rhombohedral ScBi2Te4 (space group #166) by LDA (remark: doubtful: it includes the strain energy of another functional's geometry) -> formation energy -0.46 eV per atom
monoclinic Al5Te6 (space group #12) by optB88-vdW (remark: doubtful: it includes the strain energy of another functional's geometry) -> formation energy -0.34 eV per atom
orthorhombic Ba5P4 (space group #64) by PBEsol -> formation energy -1.08 eV per atom
PbMg2Cl6 (space group P-31m) by r2SCAN -> formation energy -1.88 eV per atom
rhombohedral Lu3RhO (space group #167) by MS1 (remark: doubtful: it includes the strain energy of another functional's geometry) -> formation energy -1.55 eV per atom
tetragonal CuBiTe2 (space group #122) by PBEsol+D3(BJ) (remark: doubtful: it includes the strain energy of another functional's geometry) -> formation energy 0.14 eV per atom [measured: CuBiTe2 (phase not stated): formation enthalpy -61.3 kJ/mol (298 K, EMF)]
tetragonal SnPtO4 (space group #109) by PBEsol -> formation energy -1.17 eV per atom
orthorhombic CdSnAsP (space group #40), C2 chemical order, 58% hetero-pairs by PET-OMat-S (machine-learned potential) -> formation energy -0.10 eV per atom
cubic NaWF6 (space group #225) by MS-PBEl (remark: doubtful: it includes the strain energy of another functional's geometry) -> formation energy -2.48 eV per atom [measured: NaWF6 (phase not stated): formation enthalpy -2211 kJ/mol (single crystal)]
MgGaF5 (space group P-1) by PET-MAD-S 1.6 (machine-learned potential) -> formation energy -3.15 eV per atom
tetragonal Pb2HfNbO6 (space group #123) by HSE06 (remark: doubtful: it includes the strain energy of another functional's geometry) -> formation energy -2.21 eV per atom
orthorhombic potassium uranate (space group #65) by r2SCAN+D3(BJ) -> formation energy -2.79 eV per atom [measured: K2UO4 (I4/mmm): formation enthalpy -1921 kJ/mol, or -2.845 eV/atom (298.15 K, National Bureau of Standards evaluation of thermochemical measurements)]